Calculated properties

compound  symmetry  case  experimental value  method  remark  result
AgCuCdSiTe4  I-4  -  -  HSE06  -  calculated energy gap 1.16 eV
LiTbS2  R-3m  -  -  HSE06  4f levels left out  calculated energy gap 2.80 eV
Ba3Co(CN)3 (11-20) surface  P6_3/m  NSP calculation  -  r2SCAN  -  surface energy 0.57 J m⁻²
AlSiTe3  P-31m  -  -  vdW-DF-cx  -  average volume per atom 28.5 Å^3/atom
PbAl4O7  Pmn2_1  -  -  r2SCAN  -  density 4.37 g/cm3; energy above the convex hull of competing phases 56 meV per atom; E_coh 6.00 eV/atom
Ti6Re5Sn  Immm  -  -  r2SCAN  -  density 11.92 g/cm3; energy above the convex hull of competing phases 17 meV per atom; E_coh 6.20 eV/atom; D(EF) 0.76 per eV per atom
Na2HgPb  Cmcm  -  -  r²SCAN+rVV10  -  density 6.75 g/cm3; energy above the convex hull of competing phases 27 meV per atom; E_coh 1.75 eV/atom; D(EF) 0.25 per eV per atom
Ba2CaBi2  Pnma  -  -  r2SCAN  -  average volume per atom 43.1 Å^3/atom
CaFeTeO6  P312  -  -  r²SCAN+U  -  enthalpy of formation -1.82 eV/atom
BaSbO2Br  Cmcm  -  -  r²SCAN+rVV10  -  B0 46 GPa
Ba2Tl3Sn  P3m1  -  -  r²SCAN, for the best-conducting or the mean polarisation  above a zero of ε1 at 0.45 eV that is too damped to count  lowest plasmon energy for the electric field along the most conductive direction or averaged over directions 9.36 eV
Ti3GeO8 (011) surface  C222  -  -  r2SCAN  -  surface energy 0.99 J m⁻²
Ag3CuIn4Te8  P-4  -  -  r²SCAN+rVV10  -  enthalpy of formation -0.32 eV/atom
Fe13O15  P-1  -  -  r²SCAN+U  -  enthalpy of formation -1.50 eV/atom
Ba6SnNb4O18  R-3m  -  -  r2SCAN  -  average volume per atom 14.3 Å^3/atom
Sc3Cu2Ga  P-3m1  -  -  r2SCAN  -  degree of current spin polarization (negative when minority-spin dominated) 0.00 %; ωp,min over all directions 3.55 eV; highest Drude plasma frequency along any direction 3.76 eV; ρλ figure of merit 14.0 10⁻¹⁶ Ω m²; resistivity × electron MFP, best axis 13.6 10⁻¹⁶ Ω m²; resistivity–mean free path product along the least favorable axis 14.8 10⁻¹⁶ Ω m²
Fe3O2(O2)3  R-3  -  -  r²SCAN+U  -  density 4.13 g/cm3; energy above the convex hull of competing phases 256 meV per atom
wurtzite BeO  -  -  density = 3 g/cm³ (fiber), cohesive energy = 6.12 eV per atom (heats of formation)  r²SCAN+rVV10  -  density 3.03 g/cm3; energy above the convex hull of competing phases -2986 meV per atom; E_coh 6.37 eV/atom
Cd3MnTe4  I-42m  temperature: 300, mass of: Mn, mass: 112.4  -  Boltzmann equation in r²SCAN, with Mn's mass set to 112.4  without scattering by spins  κl,avg (300 K, BTE, r2SCAN, mass of one element modified) 5.30 W/mK; largest principal value of the r2SCAN BTE lattice thermal conductivity tensor at 300 K with the mass of one element artificially altered 5.37 W/mK; smallest principal component of the lattice thermal conductivity tensor at 300 K from the Boltzmann transport equation with r²SCAN and a modified mass for one element 5.15 W/mK; r2SCAN-BTE phonon thermal conductivity anisotropy factor (highest/lowest direction) at 300 K after changing the atomic mass of one element 1.04; κ_lat (avg., isotopically pure, 300 K, r2SCAN-BTE, mass of one element modified) 5.36 W/mK; a-axis lattice thermal conductivity κ_lat at 300 K with mass substitution on one element (r2SCAN, phonon BTE) 5.37 W/mK
LuPtSn  P-62m  -  -  r2SCAN  -  intraband plasma energy at the r2SCAN level 3.25 eV; ρ(300 K) for 8 nm × 8 nm wire from r2SCAN 28.4 micro-ohm cm; phonon-limited resistivity at 77 K from the Ziman formula (r2SCAN) 6.38 micro-ohm cm; Drude relaxation time at 300 K (r2SCAN) 15.4 fs; temperature coefficient of the phonon-limited resistivity at 300 K 0.343 % per K; ratio of the largest to the smallest principal resistivity calculated with r2SCAN 2.32
Y3Te4  C2/m  -  -  r²SCAN+rVV10  -  B0 51 GPa
Zr3Co8Cu  R3m  -  -  r2SCAN  -  shear modulus of elasticity 38 GPa; Young's modulus of elasticity 106 GPa
CuGa3As2Te2  P-4m2  -  -  r2SCAN  -  average volume per atom 25.0 Å^3/atom
Fe3Co2  R-3m  -  -  phonons alone in PBEsol, with the spins held in order, at 300 K  -  phonon-limited electron mean free path at 300 K 59.3 nm; phonon-limited electrical resistivity at 300 K 2.47 micro-ohm cm
Y4Ga2O (112) surface  I4/mmm  -  -  r2SCAN  -  vacuum work function 3.80 eV
AgZnInSe3 (301) surface  C222_1  -  -  r²SCAN+rVV10  -  surface energy 0.53 J m⁻²
Dy3GaO6  Cmc2_1  -  -  HSE06  4f levels left out  calculated min. direct gap 5.47 eV; calculated Eg (with SOC) 5.32 eV
Cu2BeSnS4  I-42m  -  -  an optimally tuned hybrid with spin-orbit coupling  -  calculated energy gap 1.28 eV
Tl2Ag2SnTe4  P2/c  -  -  r2SCAN  -  density 7.21 g/cm3; energy above the convex hull of competing phases 134 meV per atom; E_coh 2.60 eV/atom
RbAgHfTe3  P2_1/m  -  volume = 31.51 Å³/atom (diffraction)  r²SCANh  -  average volume per atom 32.9 Å^3/atom
Tl2MnSnTe4 (310) surface  I-42m  -  -  r2SCAN  -  surface energy 0.21 J m⁻²
NdCoGa5  P4/mmm  -  -  isotropic Eliashberg theory in r²SCAN  -  superconducting transition temperature from isotropic Eliashberg theory 0.0 K